Calculated properties

[r2SCAN+rVV10] ordered Mg0.8Hg0.2O in P6_3/mmc: calculated band gap = 1.35 eV
[HSE06] monoclinic Cu2GeS3 in Cc: calculated band gap = 1.20 eV [measured: band gap = 1.65 eV (powder, 295 K, quantum-efficiency edge)]